Calculated properties

| Compound | Space group | System | Method | Remark | Result | expt. |
|---|---|---|---|---|---|---|
| rhombohedral P | - | (01-15)-oriented surface, P termination above P | r²SCAN+rVV10 | - | WF 4.7 eV | P (orthorhombic black phosphorus, Cmce): work function 4.11 eV (UPS) |
| AgPS | Pnma | N on S's site | HSE | - | (0/−1) thermodynamic transition level above the valence band edge 0.05 eV; (0/−1) thermodynamic transition level below the conduction band edge 0.84 eV | - |
| Bi10Ba8O27 | #148 | (01-12)-oriented surface, O termination above O and BaBi | r²SCAN | - | WF 4.0 eV | - |
| VSeCl | C2/m | - | r²SCAN+rVV10 | - | E_exfol 16.4 meV/Å^2; E_exf per atom 58 meV per atom; IE (monolayer) 5.85 eV; monolayer electron affinity 4.98 eV | - |
| β-PaH3 | #223 | (210)-oriented surface, 2 H termination above PaH2 and, on the other side, H termination above 4 H | r²SCAN | - | average surface energy of the two slab faces 1.20 J/m²; average tensile surface stress (τ11 + τ22)/2 0.9 N/m | - |
| chalcopyrite CuInS2 | I-42d | neutral Cu vacancy, Cu-rich | r²SCAN | - | ΔEf without atomic relaxation 0.78 eV | - |
| Ag2BeSnS4 | I-4 | Sn vacancy, in the growth that favours it most | r²SCAN with HSE06 band edges | further charges may be stable | defect formation energy E^f for a mid-gap Fermi level 2.68 eV | - |
| NiAs-type ScTe | #194 | (0001)-oriented surface, a half layer of Te termination above Sc | r²SCAN+rVV10 | - | specific surface energy 1.1 J/m² | - |
| wurtzite AlN | - | (Ga(Al) + N(i)) complex | PBE0 | - | (+3/+2) thermodynamic transition level above the valence band edge 0.57 eV; (+2/+1) thermodynamic transition level above the valence band edge 1.08 eV; (+1/0) thermodynamic transition level above the valence band edge 2.67 eV; (0/−1) thermodynamic transition level above the valence band edge 3.07 eV; (−1/−3) thermodynamic transition level above the valence band edge 5.36 eV | - |
| m-ZrO2 | - | (Ga(Zr) + Ge(Zr)) complex | PBE0 | - | (0/−1) thermodynamic transition level above the valence band edge 1.26 eV; (−1/−3) thermodynamic transition level above the valence band edge 4.27 eV | - |
| cubic Y2O3 | - | (F(O) + N(O)) complex | r²SCAN | - | lowest energy found relative to the nearest-neighbour configuration for defects 3.93 Å apart in charge state 0 0.09 eV; lowest energy found relative to the nearest-neighbour configuration for defects 4.24 Å apart in charge state 0 0.04 eV; lowest energy found relative to the nearest-neighbour configuration for defects 4.55 Å apart in charge state 0 0.03 eV; lowest energy found relative to the nearest-neighbour configuration for defects 4.57 Å apart in charge state 0 0.02 eV; lowest energy found relative to the nearest-neighbour configuration for defects 4.67 Å apart in charge state 0 0.15 eV; lowest energy found relative to the nearest-neighbour configuration for defects 4.87 Å apart in charge state 0 0.18 eV | - |
| TiBa2S4 | #11 | (10-1)-oriented surface, Ba termination above S, from the bulk band edges | r²SCAN+rVV10 | - | E_vac − E_VBM 4.6 eV | - |
| SnAl2Au2 | #194 | (0001)-oriented surface, Sn termination above Au | r²SCAN | - | WF 4.3 eV | - |
| YVOSe2 | C2/m | (001) surface, ending in half a plane of V over Se | r²SCAN | - | perpendicular relaxation of the outermost vanadium atoms away from the slab's central plane -0.45 Å | - |
| In3P2O8 | #220 | (100)-oriented surface, a half layer of O termination above P, 2 O, 3 In, 2 O, P, 4 O and P | r²SCAN | - | isotropic part of the surface stress tensor (positive for tension) 0.8 N/m | - |
| LiAsSe2 | #9 | N(Se), crystallographic site 4a located at 0.26, 0.29, 0.28 | r²SCAN with HSE06 band edges | - | (0/−1) thermodynamic transition level above the valence band edge 0.47 eV; (0/−1) thermodynamic transition level below the conduction band edge 0.81 eV | - |